formula & space group & functional & remark & enthalpy of formation [eV per atom] & experiment \\
\hline
Ag$_{2}$HgSiTe$_{4}$ & I-42m & PBEsol & - & -0.06 & - \\
HfTiO$_{4}$ & Pc & r2SCAN & - & -3.63 & HfTiO4 (orthorhombic alpha-PbO2 type, disordered, Pbcn): formation enthalpy -3.513 eV/atom (powder, 298 K, oxide-melt solution calorimetry with tabulated oxide enthalpies) \\
RuIrBr$_{6}$ & P-31m & PBE+D3(BJ) & - & -0.45 & - \\
CdZnSn$_{4}$O$_{10}$ & Amm2 & PBEsol & - & -1.56 & - \\
ScB5N6 & P-6m2 & LDA & doubtful: it includes the strain energy of another functional's geometry & -0.39 & - \\
Li$_{6}$AsO$_{5}$Cl & F-43m & rSCAN & - & -2.01 & - \\
Hf2Nb2CrN5 & R3m & PBEsol & - & -1.39 & - \\
FeCo$_{2}$NiB$_{4}$ & Pm & r2SCAN & doubtful: it includes the strain energy of another functional's geometry & -0.24 & - \\
Pb3SSeTe & Imm2 & revPBE & - & -0.55 & - \\
Pb3C2Ge & Imm2 & PBE+D3 & - & 1.18 & - \\
C$_{5}$Ge$_{2}$Si$_{5}$ & Pmm2 & PET-MAD-S 1.6 (machine-learned potential) & - & 0.37 & - \\
FePt & Pm-3m & PW91 & not the ground state; doubtful: it includes the strain energy of another functional's geometry & -0.03 & FePt (P4/mmm): formation enthalpy -45.9 kJ/mol (give or take 0.02) \\